Simulation summary

Crystal & Space group & Case & Method & Remark & Result & experiment \\
\hline
rock-salt indium nitride & Fm-3m, no. 225 & under biaxial strain of -1.5% in the (001) plane & GFN1-xTB (tight binding) & - & total energy per atom referenced to zero strain 6.214 meV atom⁻¹; average in-plane stress (σ_xx + σ_yy)/2 (tensile > 0) -5.098 GPa & - \\
intermetallic TiCoAl2 & R-3m, no. 166 & - & DFT (PBE) & - & net magnetization 0.21 μB/atom & - \\
CaRuO3 & I4/mcm & - & AM05 & doubtful: it includes the strain energy of another functional's geometry & ΔH_f -1.87 eV atom⁻¹ & - \\
GeTe (germanium telluride) & - & sheet & DFT (r2SCAN) & - & computed energy gap 1.01 eV & - \\
Al3InSb2As2 & Pmm2 & - & DFT (PBEsol) & - & crystallographic density D_x 4.490 g/cm^3; average distance from each atom to its closest neighbor 2.559 Å; unit-cell parameter a 4.246 Å; unit cell dimension b 4.267 Å; lattice parameter c 12.03 Å; average of the 4 shortest interatomic distances from the In site 2.702 Å & - \\
wurtzite InP & P63mc & +1% biaxial strain in the (0001) plane & PBE+D3(BJ) & without LO-TO splitting & highest phonon wavenumber at q = 0 (without LO–TO splitting) 323 cm-1 & unstrained InP (zinc blende, F-43m): highest zone-centre phonon 302 cm⁻¹ (confocal micro-Raman) \\
ordered Hg0.5Zn0.5Se & P3m1, no. 156 & ordered, space group P3m1, 38% unlike pairs & PET-OMAD-S+D3(BJ) (machine-learned potential) & - & ΔH_f -0.34 eV atom⁻¹ & - \\
Ga2InN3 & R3 & - & HSE06@PBE & - & computed lowest direct band-gap energy E_dir 1.921 eV & - \\
ordered Ta0.5Nb0.5C & P-6m2, no. 187 & lattice parameters set to TaNbN2 values & DFT (PBEsol) & without LO-TO splitting & highest phonon wavenumber at q = 0 (without LO–TO splitting) 760 cm-1 & - \\
ordered Na0.5Li0.5BO2 & I-4, no. 82 & ordered, space group I-4, 33% unlike pairs & MACE-MPA-0 (machine-learned potential) & - & cell volume per atom 8.2 Å3/atom & - \\
La2YAl3O9 (lanthanum yttrium aluminum oxide) & P4/mmm, no. 123 & - & MACE-MPA-0 (machine-learned potential) & without LO-TO splitting & highest phonon wavenumber at q = 0 (without LO–TO splitting) 759 cm-1 & - \\
HgBa2Ca2Cu3O8 & P4/mmm, no. 123 & +0.8% uniaxial strain parallel to [100] & DFT (PBEsol) & doubtful & DOS within ~0.4 eV of E_F 0.150 states/eV per atom & - \\
ordered Hf0.25Zr0.5Ti0.25O2 & C222, no. 21 & +3% [010]/[100] shear strain & DFT (PBEsol) & - & computed lowest direct band-gap energy E_dir 2.995 eV & - \\
ZrNbSi4 & F222 & - & DFT (PBE) & - & DOS within ~0.2 eV of E_F 0.221 states/eV per atom & - \\
ScGaAl2O6 (scandium gallium aluminum oxide) & R3, no. 146 & - & MACE-MPA-0+D3(BJ) (machine-learned potential) & - & polycrystalline shear modulus in the Voigt-Reuss-Hill approximation 103.5 GPa; E_VRH 266.4 GPa; C11 384.8 GPa; C12 167.2 GPa; C13 119.7 GPa; C33 312.3 GPa & - \\
cubic Laves phase Be2Ti & - & pressurized to 9 GPa & PET-OMat-S (machine-learned potential) & - & cell volume per atom 10.4 Å3/atom & - \\
LiInTe2 & P3m1 & +0.75% biaxial strain in the (0001) plane & DFT (PBEsol) & - & lowest Γ-point phonon frequency excluding acoustic modes (imaginary reported as negative) 35.19 cm-1 & - \\
PbNi2V2O8 (lead nickel vanadate) & R-3, no. 148 & - & PBE+U & - & cell volume per atom 12.6 Å3/atom & - \\
BaEu3O4 (barium europium oxide) & Pm-3m, no. 221 & - & MACE-MPA-0 (machine-learned potential) & - & polycrystalline shear modulus in the Voigt-Reuss-Hill approximation 51.58 GPa; E_VRH 126.6 GPa; C11 147.7 GPa; C12 41.96 GPa; C44 50.74 GPa; Poisson's ratio (Hill) 0.227 & - \\
In3Cu5O4 & Cm & -1% biaxial strain in the (010) plane & SevenNet-0 (machine-learned potential) & - & total energy per atom referenced to zero strain 0.466 meV atom⁻¹; average in-plane stress (σ_xx + σ_yy)/2 (tensile > 0) -0.447 GPa & - \\
Cd4HgZnS6 & Cm & - & DFT-LDA & - & computed energy gap 0.55 eV & - \\
ZrSe2 & - & sheet & DFT (PBEsol) & - & ionisation energy 6.31 eV & - \\
MgNiO2 (magnesium nickel oxide) & R-3m, no. 166 & - & DFT (r2SCAN) & - & lowest Γ-point phonon frequency excluding acoustic modes (imaginary reported as negative) 246.0 cm-1 & - \\
SrZrO3 (strontium zirconate) & Cm, no. 8 & lattice parameters set to CaZrO3 values & vdW-DF2 & - & CBM effective mass 1.24 m₀ & - \\